DFT-LDA predicts that CdI2-type HfSe2 (remark: without LO-TO splitting) has an ω_max(Γ) of 221 cm-1.

MACE-MPA-0 (machine-learned potential) predicts that LiAg2 (Fd-3m) (+2% biaxial strain in the (001) plane, other dimensions held) has an E_strain of 4.777 meV/atom and a mean biaxial stress (tension positive) of 1.784 GPa.

LDA+U predicts that SnSi3O8 (C2) has an atomic volume of 12.6 Å³ per atom.

HSE06 hybrid DFT predicts that Ge5Si7 (P3m1) has a computed bandgap energy of 0.78 eV.

DFT (PBEsol) gives B2 AuZn (Pm-3m) (at 4 GPa) an atomic volume of 14.9 Å³ per atom. Experimentally, AuZn (Pm-3m) at ambient pressure has a volume of 16.23 Å³/atom (diffraction).

HSE06@PBE predicts that a nanosheet of W3MoS7Te (+1.2% in-plane biaxial strain) has a computed smallest direct gap of 2.025 eV.

DFT-LDA gives famatinite-type Cu3AsSe4 (+1% (001) biaxial strain) an electronic density of states near the Fermi level (within about 0.2 eV) of 0.317 states/eV per atom, an E_strain of 0.944 meV/atom and a mean biaxial stress (tension positive) of 0.759 GPa.

DFT (PBE) predicts that Sn3GeSi2N8 (C2) has an atomic volume of 12.7 Å³ per atom.

DFT (PBE) predicts that Lu2AlAs3 (P-6m2) has an electronic density of states near the Fermi level (within about 0.2 eV) of 0.180 states/eV per atom.

r2SCAN meta-GGA gives LaCu2Sn2 (P4/nmm) an a of 4.492 Å, a cell length c of 10.64 Å, a theoretical density of 7.784 g/cm^3, a mean NN distance of 2.756 Å, a minimum distance from La to its nearest neighbors of 3.396 Å and a maximum first-shell bond length around lanthanum of 3.570 Å. In experiments on LaCu2Sn2 (P4/nmm), a = 4.464, c = 10.509 Å (diffraction).

PET-OMat-S (machine-learned potential) gives YTaP2Cl2 (R-3m) (under 6 GPa pressure) an atomic volume of 18.9 Å³ per atom.

HSE06 hybrid DFT predicts that chalcopyrite CuGaSe2 (I-42d) (under 2 GPa pressure) has a computed smallest direct gap of 1.423 eV. Experiment gives CuGaSe2 (chalcopyrite, I-42d) at ambient pressure a band gap of 1.67 eV (direct).

MEAM (force field) predicts that LiMg (P-6m2) (-1.5% (10-10) biaxial strain) has an E_strain of 0.836 meV/atom and a mean biaxial stress (tension positive) of -0.461 GPa.

HSE06 hybrid DFT gives cubic Cs3AlF6 (Fm-3m) (+2% [111] uniaxial strain) a computed bandgap energy of 8.70 eV.

HSE06 hybrid DFT predicts that In3GaSe3S (P3m1) (+1% (0001) biaxial strain) has a computed smallest direct gap of 1.044 eV.

PBE+U predicts that Sr2Fe2GeO7 (P21) has a net magnetic moment μ of 0.00 μB per atom.

DFT (PBEsol) gives NaLiI2O6 (Pc) a hole effective mass (harmonic mean over directions) of 1.520 m₀.

WC gives Heusler Co2MnSi (Fm-3m) (under +4.5% shear between [110] and [001]) a net magnetic moment μ of 1.25 μB per atom. In the lab, unstrained Co2MnSi (Fm-3m) shows a saturation moment per atom of 1.27 μB.

DFT (PBE) predicts that NbCoAl2 (P4/mmm) (spin-polarized, FM) has a net magnetic moment μ of 0.22 μB per atom.

PBE+D3 predicts that luzonite-type In3GaAs4 (P-43m) (-1.5% (001) biaxial strain) has an atomic volume of 27.1 Å³ per atom.

SevenNet-l3i5 (machine-learned potential) gives HfZr3O8 (I-42m) a ΔH_f of -3.35 eV per atom.

HSE06@PBE predicts that Cs2HgS2 (Pbam) (+2.4% (010) biaxial strain) has a computed bandgap energy of 3.30 eV.

GW (G0W0@PBE) predicts that GeSiO4 (P21212) has a computed bandgap energy of 5.74 eV.

PET-MAD-S 1.6 (machine-learned potential) predicts that Hf2TiC2N (P3m1) has a stiffness matrix element C44 of 185.6 GPa, a Poisson's ratio from the Hill-averaged bulk and shear moduli of 0.203, a v_L (polycrystal) of 6.603 km s⁻¹, a shear sound speed (polycrystalline) of 4.031 km s⁻¹ and a Debye temperature from elastic constants of 587.2 K.